Computed values

Experiment gives unstrained Be2KBO3F2 (R32) an optical gap of 9.7 eV (7 K, lowest). At the PBE0@PBE level, KBBF (Be2KBO3F2) ((0001)-plane biaxial strain: -2.25%) shows a calculated band gap of 8.42 eV.